When Ti3CuGa3 [C2/m, monoclinic] is calculated with DFT (PBEsol), the volume is 15.0 Å³ per atom.
We ran PET-OMat-S (machine-learned potential) on CoPtCu4 [P-3m1] and found that its volume is 12.5 Å³ per atom.
We ran DFT (r2SCAN) on Mg4PtSi2 [R-3m] and found that its volume is 20.1 Å³ per atom.
When Ge [I4/mmm, tetragonal] is calculated with DFT (LDA), the volume is 23.9 Å³ per atom. As measured, Ge (Fd-3m) has a volume of 22.64 Å³/atom (298 K, diffraction).
When HfFe4Ge2 [P42/mnm, tetragonal] is calculated with DFT (r2SCAN), the volume is 14.0 Å³ per atom.
We ran DFT (PBEsol) on FeCo3Ga2 [P4/mmm, tetragonal] and found that its volume is 11.3 Å³ per atom.
When Pt5Au [P4/mmm, tetragonal] is calculated with EAM (force field), the volume is 16.0 Å³ per atom.
When CuHg2InSe4 [Cm, monoclinic] is calculated with DFT (PBEsol), the volume is 26.3 Å³ per atom.
When V4W3 [I4/mmm, tetragonal] is calculated with DFT (r2SCAN), the volume is 14.3 Å³ per atom.
When Sr3In3SnGe2H3 [R3, rhombohedral] is calculated with AM05, the volume is 22.2 Å³ per atom.
When Pd7SnPb7 [Pm] is calculated with DFT (r2SCAN), the volume is 22.0 Å³ per atom.
When Ga2In3BAsSb5 [Pmm2, orthorhombic] is calculated with DFT (PBEsol), the volume is 28.4 Å³ per atom.
We ran DFT (PBEsol) on ScHfIrPd [F-43m] and found that its volume is 17.1 Å³ per atom.
We ran DFT (r2SCAN) on Cu3ScIn2O6 [C2/m, monoclinic] and found that its volume is 13.4 Å³ per atom.
We ran r²SCAN+D3(BJ) on Cu2ZrSe3 [P21/m, monoclinic] and found that its volume is 21.4 Å³ per atom.
We ran DFT (r2SCAN) on IrNi [I41/amd, tetragonal] and found that its volume is 12.4 Å³ per atom.